DFT results

Compound	Symmetry	Case	experiment	Theory	Remark	Calculated bandgap energy [eV]
HfZrSi2	Pmc21	+2.4% shear strain between [001] and [010]	-	DFT (PBEsol)	-	0.00
InS (indium monosulfide)	-	2D slab, in-plane ε_xx = ε_yy = +1.5%	-	PBE0@PBE	-	3.17
LiAu₃	I4/mmm	+2.25% biaxial strain parallel to (001)	-	revTPSS	-	0.00
Hg3STe2	P3m1	-	-	hybrid DFT (HSE06)	-	0.00
LiF	Fm-3m	at 7.5 GPa	LiF (Fm-3m) at ambient pressure: band gap 13.6 eV (direct)	PBE0@PBE	-	13.31
PtMn	P4/mmm	-1% biaxial strain parallel to (110)	unstrained PtMn (P4/mmm): band gap 0 eV (metallic, no gap)	optB88-vdW	not the ground state	0.00
Sc2ZnSnO6	P-6m2	-	-	GW (G₀W₀@PBE)	-	1.74
Mo2SbS2	P21/m	-1% biaxial strain in the (001) plane	-	RPBE	-	0.00
Zn₄GeSiO₈	I4̄	-	-	DFT (PBE)	-	2.24
SnPb₄SeTe₄	R3m	-	-	revTPSS	-	0.50
YScAlN₃	Imm2	-	-	DFT (LDA)	-	0.42
MnNiSeTe	P3m1	on the lattice of MnZnSeTe	-	DFT (PBE)	doubtful	0.00